DFT results

| crystal | symmetry | system | lab value | method | remark | result |
|---|---|---|---|---|---|---|
| ScIn2GaN4 | C2/m | - | - | r²SCAN | - | lattice parameter a 10.57 Å; unit-cell edge length b 3.197 Å; lattice constant c 5.544 Å; density 7.197 g/cc; nearest-neighbor distance averaged over all atoms 2.214 Å; angle β between the conventional lattice vectors a and c 99.72 deg |
| Sc3GaAlN5 | R3m | C-for-N substitution (site 4 of 5), site fraction 1/20 | - | r²SCAN | - | lattice parameter a 3.112 Å; lattice constant c 37.49 Å; average nearest-neighbor distance at the 6-coordinate dopant site 2.179 Å; per-atom volume change ΔV/V0 0.672 % |
| MgZr4N5 | I4/m | H substituting for N (next to 2 Mg and 4 Zr), 1 in 15 | - | r²SCAN | - | lattice parameter a 7.198 Å; lattice constant c 4.556 Å; average nearest-neighbor distance at the 6-coordinate dopant site 2.388 Å; per-atom volume change ΔV/V0 0.394 % |
| Ag2HgSnS3Se | Cm | Cl-for-S substitution (site 1 of 2), site fraction 1/12 | - | r²SCAN | - | lattice parameter a 8.475 Å; unit-cell edge length b 8.213 Å; lattice constant c 7.338 Å; average nearest-neighbor distance at the 4-coordinate dopant site 2.962 Å; per-atom volume change ΔV/V0 2.352 % |
| Hf2RuRh | Fm-3m | Ag-for-Rh substitution, site fraction 1/8 | - | r²SCAN | - | lattice parameter a 6.500 Å; average nearest-neighbor distance at the 8-coordinate dopant site 2.847 Å; per-atom volume change ΔV/V0 0.777 % |
| Ag3SF2 | C2/m | Se substituting for S, 1 in 5 | - | GGA-PBEsol | - | lattice parameter a 5.908 Å; unit-cell edge length b 11.37 Å; lattice constant c 3.455 Å; average nearest-neighbor distance at the 6-coordinate dopant site 2.565 Å; per-atom volume change ΔV/V0 1.956 % |
| Li2NiIn | F-43m | - | - | r²SCAN | - | lattice parameter a 6.158 Å |
| 3C-SiC | - | - | a = 4.358 Å (β) | r²SCAN | - | lattice parameter a 13.07 Å |
| Si4C3Sn | Cm | - | - | r²SCAN | - | lattice parameter a 5.810 Å; unit-cell edge length b 3.362 Å; lattice constant c 11.51 Å; density 4.004 g/cc; nearest-neighbor distance averaged over all atoms 1.984 Å; mean nearest-neighbour (NN) separation for carbon 1.921 Å |
| Ta2VO6 | P4_2/mnm | Sc-for-vanadium substitution, site fraction 1/4 | - | r²SCAN | not the ground state | lattice parameter a 4.773 Å; lattice constant c 9.179 Å; average nearest-neighbor distance at the 6-coordinate dopant site 2.109 Å; per-atom volume change ΔV/V0 0.810 % |
| Ru5Ni | R32 | - | - | r²SCAN | - | lattice parameter a 4.615 Å; lattice constant c 12.73 Å; density 11.96 g/cc; nearest-neighbor distance averaged over all atoms 2.614 Å; shortest nearest-neighbor distance 2.614 Å |
| Sr3Cu3Zn8 | Immm | - | - | r²SCAN | - | lattice parameter a 4.326 Å; unit-cell edge length b 10.43 Å; lattice constant c 12.36 Å |
| Y2VO5 | C2/c | In-for-vanadium substitution, site fraction 1/4 | - | HSE06 | - | lattice parameter a 15.20 Å; unit-cell edge length b 6.894 Å; lattice constant c 10.37 Å; average nearest-neighbor distance at the 4-coordinate dopant site 2.020 Å; per-atom volume change ΔV/V0 2.385 % |
| monoclinic MgWO4 | - | In-for-Mg substitution, site fraction 1/4 | - | r²SCAN | - | lattice parameter a 4.739 Å; unit-cell edge length b 5.707 Å; lattice constant c 4.993 Å; average nearest-neighbor distance at the 6-coordinate dopant site 2.164 Å; per-atom volume change ΔV/V0 2.934 % |
| NaHF2 | Pnnm | - | NaHF2 (R-3m): density = 2.14 g/cm³ | HSE06 | - | lattice parameter a 4.728 Å; unit-cell edge length b 5.566 Å; lattice constant c 3.433 Å; density 2.279 g/cc; nearest-neighbor distance averaged over all atoms 1.432 Å; mean nearest-neighbour (NN) separation for fluorine 1.134 Å |
| BaPd2P4 | I4/mmm | S substituting for P, 1 in 16 | - | r²SCAN | - | lattice parameter a 6.837 Å; lattice constant c 6.016 Å; average nearest-neighbor distance at the 4-coordinate dopant site 2.438 Å; per-atom volume change ΔV/V0 0.660 % |
| MgMnP | P4/nmm | Pb substituting for Mg, 1 in 8 | - | r²SCAN | - | lattice parameter a 3.921 Å; lattice constant c 6.409 Å; average nearest-neighbor distance at the 9-coordinate dopant site 2.966 Å; per-atom volume change ΔV/V0 13.19 % |
| TiNbCo6 | P-6m2 | - | - | r²SCAN | - | lattice parameter a 5.081 Å; lattice constant c 4.089 Å |
| SnO | - | 2D form | - | r²SCAN | - | lattice parameter a 3.777 Å; z_max − z_min of the atomic positions 2.354 Å |
| Au5CuBi | P4/mmm | Ag-for-Cu substitution, site fraction 1/4 | - | r²SCAN | - | lattice parameter a 3.983 Å; lattice constant c 8.721 Å; average nearest-neighbor distance at the 12-coordinate dopant site 2.889 Å; per-atom volume change ΔV/V0 1.020 % |
| Ru9Zn7Sb8 | Fm-3m | - | a = 11.906 Å (293 K, diffraction) | r²SCAN | - | lattice parameter a 11.90 Å |
| Pd2Zn3 | R-3m | Ga substituting for Zn (next to 6 Pd and 8 Zn), 1 in 21 | - | r²SCAN | - | lattice parameter a 4.204 Å; lattice constant c 13.79 Å; average nearest-neighbor distance at the 14-coordinate dopant site 2.812 Å; per-atom volume change ΔV/V0 0.150 % |
| SrAuAg2 | R3m | Cd-for-Ag substitution (10-fold site), site fraction 1/16 | - | r²SCAN | - | lattice parameter a 4.706 Å; lattice constant c 15.50 Å; average nearest-neighbor distance at the 10-coordinate dopant site 3.095 Å; per-atom volume change ΔV/V0 0.707 % |
| Zr3Ru4Ga | C2/m | - | - | r²SCAN | - | lattice parameter a 7.833 Å; unit-cell edge length b 4.524 Å; lattice constant c 7.825 Å; density 9.502 g/cc; nearest-neighbor distance averaged over all atoms 2.709 Å; average distance from Zr to its 8 nearest neighbors 2.768 Å |